Formula  Space group  System  Method  Remark  Result  measured
ordered MnS<sub>0.5</sub>Te<sub>0.5</sub>  P-6m2  +3.6% shear strain between [11-20] and [0001]  PBE  -  maximum local spin moment 3.924 Bohr magnetons; strain energy per atom 1.111 meV/atom; stress in shear 0.500 GPa  -
HfNbSe<sub>4</sub>  P2/m  -  PBE+D3(BJ)  -  average Nb-site bond length (6 nearest neighbors) 2.613 angstrom  -
tetragonal Ruddlesden–Popper La4310  -  -  PBE  doubtful  maximum local spin moment 0.003 Bohr magnetons  -
MnFe<sub>6</sub>Pd  P4/mmm  -  MACE-MPA-0 (machine-learned potential)  -  average volume per atom 12.4 Å3/atom  -
Bi<sub>2</sub>RuFeO<sub>6</sub>  R3  -  LDA  -  average DOS within approximately ±0.2 eV of the Fermi level 0.751 states/eV per atom; spin polarisation in the vicinity of the Fermi level 8.31 %; maximum local spin moment 3.427 Bohr magnetons  -
Ti4VCN4  Immm  -1% biaxial strain in the (001) plane  PBE  -  average DOS within approximately ±0.2 eV of the Fermi level 0.454 states/eV per atom  -
InBAsSb  R3m  on the lattice of GaBAsSb  LDA  -  mean nearest-neighbour distance 2.235 angstrom; average distance from the In site to its first coordination shell 2.683 angstrom  -
Li3Fe3NbO8  R-3m  -1.5% uniaxial strain along [0001]  PBE  doubtful  average DOS within approximately ±0.4 eV of the Fermi level 0.330 states/eV per atom; spin polarisation in the vicinity of the Fermi level -76.56 %  -
Mo<sub>3</sub>VS<sub>8</sub>  Imm2  +4.5% shear strain between [100] and [001]  r2SCAN+D3(BJ)  -  mean nearest-neighbour distance 2.362 angstrom; minimum first-shell distance around V 2.320 angstrom; d<sub>max</sub> from V to its first coordination shell 2.360 angstrom  -
ordered BaZr<sub>0.5</sub>Ti<sub>0.5</sub>O<sub>3</sub>  P4/mmm  on the lattice of Sr2ZrTiO6  PBE  -  lowest q = 0 optical phonon frequency ν<sub>opt</sub> (minus sign if imaginary) -275.8 cm-1  -
iron phosphorus trisulfide (FePS<sub>3</sub>)  C2/m  +1.2% biaxial strain in the (001) plane  LDA  not the ground state; doubtful: it relaxed to a cell whose proportions differ from the given one's by over 8%  average volume per atom 15.8 Å3/atom  unstrained FePS3 (C2/m): volume = 19.57 Å³/atom (diffraction)
KTlCl<sub>2</sub>  P-3m1  -  PBEsol  -  crystallographic density D<sub>x</sub> 4.221 g/cm³; mean nearest-neighbour distance 3.127 angstrom; lattice parameter a 4.322 angstrom; cell parameter along the c axis 7.644 angstrom; average Cl-site bond length (6 nearest neighbors) 3.143 angstrom  -
Pb2Se2VO8Cl  P21  -  r²SCAN  -  hole effective mass m<sub>h</sub>* harmonically averaged over directions 3.638 m0  -
ordered Ga<sub>0.5</sub>Al<sub>0.5</sub>N  P3m1  +3% uniaxial strain along [0001], other dimensions held  PBEsol  without LO-TO splitting  maximum zone-center phonon frequency (no LO-TO splitting) 662 cm-1  -
orthorhombic Ti₂MoCN₂  #44  -  PBEsol  -  average volume per atom 9.7 Å3/atom  -
Au<sub>2</sub>CuInSn<sub>4</sub>  Pmn2<sub>1</sub>  at 0.5 GPa  PBEsol  -  theoretical band gap 0.00 eV  -
HfPtSe4  P2/m  at 2 GPa  PET-OMAD-S+D3(BJ) (machine-learned potential)  -  average volume per atom 19.9 Å3/atom  -
TaWNi<sub>3</sub>Cu  R3m  -  MACE-MPA-0 (machine-learned potential)  -  average volume per atom 12.7 Å3/atom  -
ordered InTe<sub>0.5</sub>Se<sub>0.5</sub>  Cm  -3.6% biaxial strain in the (001) plane, other dimensions held  PBE+D3(BJ)  doubtful  hole effective mass m<sub>h</sub>* harmonically averaged over directions 0.249 m0; strain energy per atom 21.20 meV/atom  -
YIn<sub>3</sub>Al<sub>2</sub>N<sub>6</sub>  Cm  -  PET-OMAD-S (machine-learned potential)  -  E<sub>form</sub> -0.71 eV per atom  -
pyrochlore-type lanthanum zirconate  -  -0.8% uniaxial strain along [001]  PET-OMAD-S (machine-learned potential)  -  average volume per atom 14.4 Å3/atom  unstrained La2Zr2O7 (Fd-3m): volume = 14.35 Å³/atom (diffraction)
Ga<sub>3</sub>PAsSb  P3m1  on the lattice of Al3PAsSb  PBE+D3  -  theoretical band gap 0.00 eV  -
CaMnS<sub>3</sub>  P6<sub>3</sub>mc  -  MACE-MPA-0 (machine-learned potential)  -  average volume per atom 20.1 Å3/atom  -
MnRuAs  P-62m  +3% biaxial strain in the (0001) plane, other dimensions held  LAK  -  average DOS within approximately ±0.2 eV of the Fermi level 0.403 states/eV per atom; spin polarisation in the vicinity of the Fermi level 37.52 %; maximum local spin moment 4.099 Bohr magnetons; strain energy per atom 24.49 meV/atom; direction-averaged in-plane stress σ<sub>ip</sub> (positive for tension) 7.456 GPa  -